r²SCAN run on BeInAlTeSe3 [P1], at 3 GPa (remark: without LO-TO splitting) finished: highest optical phonon frequency at Γ = 490 cm-1
PET-OMAD-S (machine-learned potential) run on AuCaO2 [C2/m, #12], constrained to the SrAuO2 lattice (remark: without LO-TO splitting) finished: highest optical phonon frequency at Γ = 544 cm-1
HSEsol run on H2PtRb [Cmcm, #63] (remark: without LO-TO splitting) finished: highest optical phonon frequency at Γ = 1663 cm-1
rev-vdW-DF2 run on PtPd2Al [P4/mmm] finished: Debye temperature (elastic) = 327.8 K
HSE06+D3(BJ) run on P8Se3S [P1] finished: formation energy = 0.01 eV atom⁻¹
HSE run on Cu3Au-type Cu3Pt finished: density of electronic states g(E) within roughly 0.2 eV on either side of the Fermi level = 0.257 states/eV per atom
LDA run on Ag2GaBSe3S [P1] finished: m_e* = 0.13 mₑ
r²SCAN run on ordered Ga0.25Al0.75N [P3m1, #156], [0001] axis strained uniaxially by +2.4% finished: a-axis length = 3.112 angstrom, c = 10.32 angstrom, crystallographic density D_x = 3.967 g/cm^3, mean nearest-neighbor separation = 1.906 angstrom, shortest Ga–neighbor distance in the first coordination shell = 1.931 angstrom, longest Ga–X distance (X = first-shell neighbor) = 1.994 angstrom
r²SCANh run on AgPPb [R3m, #160] finished: theoretical direct band gap = 1.143 eV
r²SCAN run on CN5Ta6 [Amm2, #38] finished: density of electronic states g(E) within roughly 0.4 eV on either side of the Fermi level = 0.125 states/eV per atom
r²SCAN run on Au2NiIn [I-4m2], on the lattice of Au2AgIn finished: orientation-averaged ρλ product = 11.30 10⁻¹⁶ Ω m², in-plane ρλ product = 14.03 10⁻¹⁶ Ω m², ρλ product along [001] = 8.129 10⁻¹⁶ Ω m²
GGA-PBEsol run on AuMg3Rh2 [Cmmm, #65] (remark: without LO-TO splitting) finished: highest optical phonon frequency at Γ = 316 cm-1
GGA-PBEsol run on gamma-GeMg2O4, [001] axis strained uniaxially by +1.2% finished: ΔE vs. the undeformed cell = 0.812 meV per atom, longitudinal stress in uniaxial tension (+) or compression (−) = 2.529 GPa
GGA-PBEsol run on Au2BaIn [R-3m, #166] finished: density of electronic states g(E) within roughly 0.2 eV on either side of the Fermi level = 0.494 states/eV per atom, average band velocity magnitude at E_F = 6.794 10⁵ m/s, Hill shear modulus = 19.83 GPa, Young's modulus (Voigt–Reuss–Hill average) = 52.86 GPa, single-crystal elastic constant C11 = 100.4 GPa, single-crystal elastic constant C12 = 54.87 GPa
GGA-PBEsol run on BaCuSi [P6_3/mmc, #194] finished: density of electronic states g(E) within roughly 0.2 eV on either side of the Fermi level = 0.694 states/eV per atom, directionally averaged bare plasma frequency = 4.510 eV, unscreened plasma energy in the basal plane = 5.260 eV, c-axis Drude plasma frequency = 2.388 eV, orientation-averaged ρλ product = 13.85 10⁻¹⁶ Ω m², in-plane ρλ product = 10.91 10⁻¹⁶ Ω m²
PET-OMat-S+D3(BJ) (machine-learned potential) run on Ca3SSe2 [P-3m1] finished: formation energy = -2.17 eV atom⁻¹
SevenNet-0 (machine-learned potential) run on In3S6Sc2Y [C2/m, #12] finished: formation energy = -1.36 eV atom⁻¹
GGA-PBEsol run on GePd3 [Pm-3m, #221] finished: density of electronic states g(E) within roughly 0.2 eV on either side of the Fermi level = 0.295 states/eV per atom, average band velocity magnitude at E_F = 2.207 10⁵ m/s
MACE-MPA-0 (machine-learned potential) run on Cd3Mg3Se5Te [P3m1, #156] (remark: without LO-TO splitting) finished: highest optical phonon frequency at Γ = 286 cm-1
r²SCAN run on AuLaO2 [R-3m, #166], pressurized to 8 GPa finished: average volume per atom = 18.1 Å³ per atom
SevenNet-0 (machine-learned potential) run on In3S2Sb [Immm, #71], pressurized to 0.5 GPa (remark: doubtful: it relaxed to a cell whose proportions differ from the given one's by over 8%) finished: minimum optical phonon frequency ω_min at the Γ point (imaginary modes negative) = -85.97 cm-1
BLYP run on HfSiC2 [P3m1], +1% uniaxial strain along [0001] finished: theoretical direct band gap = 1.319 eV
MS-B86bl run on AuNSr6 [C2/m, #12] finished: density of electronic states g(E) within roughly 0.2 eV on either side of the Fermi level = 0.720 states/eV per atom
r²SCAN run on Bi2Mg4RbSb [P4/mmm, #123] finished: hole effective mass m_h* harmonically averaged over directions = 0.485 mₑ
LMBJ run on HfO8Si2Sn [Cmmm, #65] finished: m_e* = 0.46 mₑ
GGA-PBEsol run on rock-salt KBr [Fm-3m] finished: average volume per atom = 35.2 Å³ per atom [expt.: volume 35.94 Å³/atom (diffraction)]
r²SCAN+SOC run on Ag3CaGa2 [Cmmm, #65] finished: average volume per atom = 19.5 Å³ per atom
r²SCAN run on GeLiNO [Pmmn, #59] (remark: doubtful) finished: hole effective mass m_h* harmonically averaged over directions = 0.756 mₑ
MACE-MPA-0+D3(BJ) (machine-learned potential) run on NiAs-type MgSe finished: average volume per atom = 20.1 Å³ per atom
HSE run on AuPSr [P-6m2, #187] (remark: doubtful: it includes the strain energy of another functional's geometry) finished: formation energy = -0.95 eV atom⁻¹
GW (G0W0@HSE06) run on Cu2CdSiSTe2Se [Cm], +3.6% shear strain between [100] and [010] finished: theoretical direct band gap = 1.273 eV
WC run on elpasolite Cl6Cs2NaY finished: average volume per atom = 30.4 Å³ per atom [expt.: volume 30.97 Å³/atom (diffraction)]